DFT results

tetrataenite (NiFe) by PBEsol => cell volume per atom 10.8 A^3/atom; vs lab value: volume 11.49 Å³/atom (diffraction)
Pb3HgVP4 (P-43m) by RPBE (remark: doubtful) => mean density of states in a window of roughly ±0.2 eV centred on E_F 0.457 states/eV per atom
TiSi2 (Fm-3m) by LDA => mean density of states in a window of roughly ±0.2 eV centred on E_F 1.053 states/eV per atom, mean Fermi velocity ⟨v_F⟩ 3.537 10⁵ m/s
Pt2Pd3Ge2Sn3 (P3m1), at 6 GPa by PBEsol => calculated energy band gap 0.00 eV
Ni3CoHf2Si4 (C222), -3% uniaxial strain along [100], other dimensions held by PBEsol => mean density of states in a window of roughly ±0.2 eV centred on E_F 0.574 states/eV per atom, DOS spin polarization near E_F 6.74 %, maximum site-projected spin moment 0.319 μB, applied uniaxial stress (σ > 0 for tension) -10.27 GPa
bct Sn (I4/mmm) by PBEsol => elastic stiffness coefficient c44 21.92 GPa
Pt8GeSi7 (Cm), +1% biaxial strain in the (010) plane by optB88-vdW => mean density of states in a window of roughly ±0.4 eV centred on E_F 0.271 states/eV per atom, total energy per atom referenced to zero strain 2.073 meV/atom, mean in-plane stress σ_∥ (positive = tensile) 1.958 GPa
BiSbSe2Te, sheet, +1% biaxial strain in its plane by r2SCAN (remark: without LO-TO splitting) => highest phonon wavenumber at q = 0 (without LO–TO splitting) 182 cm-1
ScBN2 (P-6m2) by rev-vdW-DF2 => crystal density 2.292 g/cc, avg. NN distance r_NN 1.828 angstrom, a 3.165 angstrom, cell length c 6.993 angstrom, mean distance between the scandium site and the 3 closest atoms 1.828 angstrom
NiPt3Ge2Si2 (Pm), +1.6% biaxial strain in the (010) plane by vdW-DF-cx => mean density of states in a window of roughly ±0.2 eV centred on E_F 0.297 states/eV per atom, total energy per atom referenced to zero strain 3.665 meV/atom, mean in-plane stress σ_∥ (positive = tensile) 2.439 GPa
Li3FeP2O8 (P21/m) by PBE+U => enthalpy of formation -2.58 eV/atom
SnSiO4 (P2) by SevenNet-l3i5 (machine-learned potential) => Hill shear modulus 17.48 GPa, VRH Young's modulus 41.94 GPa, Poisson's ratio (Voigt–Reuss–Hill average) 0.200, longitudinal sound speed in the polycrystalline material 3.560 km s⁻¹, transverse acoustic velocity v_T in polycrystalline form 2.180 km s⁻¹, elastic Debye temperature θ_D 285.2 K
W, -4.5% biaxial strain in the (001) plane by r2SCAN => cell volume per atom 14.9 A^3/atom; vs lab value: unstrained W (Im-3m): volume 15.85 Å³/atom (298 K, diffraction)
Hf2ZrSiO8 (Pmm2) by PBEsol => enthalpy of formation -3.12 eV/atom
CuAu-ordered InGaP2 (P-4m2) by LDA => lowest optical phonon frequency at Γ (imaginary shown as negative) 80.50 cm-1
VOF3 (P41) by SCAN (remark: doubtful: it includes the strain energy of another functional's geometry) => ΔE relative to Pnc2 -94.14 meV/atom
Cu5Ni4Co (P-6m2), -2.25% biaxial strain in the (0001) plane by r2SCAN (remark: doubtful) => mean density of states in a window of roughly ±0.2 eV centred on E_F 1.008 states/eV per atom
InNi2Ti (Fm-3m), +1.5% biaxial strain in the (001) plane by LDA => mean density of states in a window of roughly ±0.2 eV centred on E_F 0.843 states/eV per atom, mean Fermi velocity ⟨v_F⟩ 2.735 10⁵ m/s, total energy per atom referenced to zero strain 2.891 meV/atom, mean in-plane stress σ_∥ (positive = tensile) 2.287 GPa
Ni3CoSi8 (Pmmm), -1% biaxial strain in the (001) plane by PET-OMAD-S (machine-learned potential) => total energy per atom referenced to zero strain 2.343 meV/atom, mean in-plane stress σ_∥ (positive = tensile) -2.953 GPa
PtAuCu2Zn4 (Pmmm) by SevenNet-l3i5 (machine-learned potential) => lowest optical phonon frequency at Γ (imaginary shown as negative) 58.22 cm-1
NbLaSn2O6 (C2/m) by MACE-MPA-0 (machine-learned potential) => cell volume per atom 16.1 A^3/atom
α-Ti (P63/mmc) by PBEsol => mean density of states in a window of roughly ±0.2 eV centred on E_F 1.046 states/eV per atom
CdGeNBi (P3m1) by PBEsol => cell volume per atom 23.5 A^3/atom
MgZnO2 (R-3m), +4.5% uniaxial strain along [0001], other dimensions held by PBE+D3(BJ) => calculated minimum direct energy gap 2.330 eV; vs lab value: MgZnO2 (alloy, P63mc): band gap 4.5 eV (film)